Computed values

At the GGA-PBE level, Al4AsPSb2 (Pm) (at 1.5 GPa) shows an atomic volume of 25 Å^3/atom. At the GGA-PBE level, Zr3Nb2C5 (I4/mmm) shows an atomic volume of 12 Å^3/atom. According to MACE-MPA-0 (machine-learned potential), Mg4SnGeSi2N8 (P1) (-1% uniaxial strain along [001]) has an atomic volume of 12 Å^3/atom. At the GGA-PBE level, HfTiTaN3 (P3m1) shows an atomic volume of 11 Å^3/atom. At the PBE+D3(BJ) level, CuSbF2Br2 (Pmn21) shows an atomic volume of 20 Å^3/atom. At the GGA-PBE level, pyrite-type titanium(IV) oxide shows an atomic volume of 10 Å^3/atom. In experiments on TiO2 (P42/mnm), the volume is 10.39 Å³/atom (300 K, diffraction). According to GGA-PBE, RuIrSi4 (P4/mmm) (+1% biaxial strain in the (110) plane) has an atomic volume of 15 Å^3/atom. According to SevenNet-0 (machine-learned potential), HfZr4S10 (I4/m) has an atomic volume of 20 Å^3/atom. At the PBEsol+D3 level, Ba2STe (R-3m) (-1.5% biaxial strain in the (0001) plane) shows an atomic volume of 35 Å^3/atom. At the PET-OMAD-S+D3(BJ) (machine-learned potential) level, ZnPb3O4 (P4mm) (-0.5% uniaxial strain along [100]) shows an atomic volume of 17 Å^3/atom. According to PET-MAD-S 1.6 (machine-learned potential), BaFe2PAs (I4mm) (+1.5% biaxial strain in the (110) plane) has an atomic volume of 19 Å^3/atom. At the GGA-PBE level, CsRbLi4I6 (C2/m) shows an atomic volume of 37 Å^3/atom. At the PBE+D3(BJ) level, Cs2SnPbCl3Br3 (Pm) (at 1.5 GPa) shows an atomic volume of 34 Å^3/atom. At the PET-OMAD-S (machine-learned potential) level, ordered Hf0.5Zr0.5Se2 (P21/c) shows an atomic volume of 24 Å^3/atom. At the GGA-PBE level, Pb2MgS2Se (P-3m1) shows an atomic volume of 25 Å^3/atom. According to rigid-ion Morse (force field), GeZr4O10 (I4/mmm) (at 4 GPa) has an atomic volume of 11 Å^3/atom.